Computed values

tetragonal CuMnAs (P4/nmm) ((001) biaxial strain, ε = +1.5%) was studied in PBE, where its atomic volume equals 14.8 Å³/atom. Experiment gives unstrained MnFeAs (P4/nmm) a volume of 14.00 Å³/atom (diffraction). Within PET-OMat-S (machine-learned potential), MnFeAs (P4/nmm) ([110] axis strained uniaxially by -1.5%) is found to have an atomic volume of 13.5 Å³/atom.